rhombohedral NbInO₃ (space group No. 148) by r²SCAN -> enthalpy of formation -2.30 eV/atom
cubic PbMoTi₂ (space group No. 225) by r²SCAN -> bulk elastic modulus 150 GPa
tetragonal CuCeSb₂ (space group No. 129) by r²SCAN (remark: the magnetic order is undecided) -> magnetic moment 0.00 μB per atom
triclinic ReTe₂ (rhenium ditelluride) (space group No. 2) by HSE06 -> theoretical band gap 0.88 eV
monoclinic BiO₂ (bismuth tetroxide) (space group No. 15) by HSE06+D3 -> theoretical band gap 2.58 eV [expt.: band gap = 2.0 eV (powder)]
orthorhombic AlMoGe (space group No. 22) by r²SCAN -> magnetic moment 0.00 μB per atom
ZrTiMn4 (space group C2/m) by r²SCAN -> maximum local moment m_max 3.31 μ_B, saturation magnetization 0.00 T, abs(P(EF)) 0.00 %
tetragonal Ni₅Fe₇ (space group No. 123) by r²SCAN -> modulus of elasticity in shear 37 GPa, Young's modulus of elasticity 103 GPa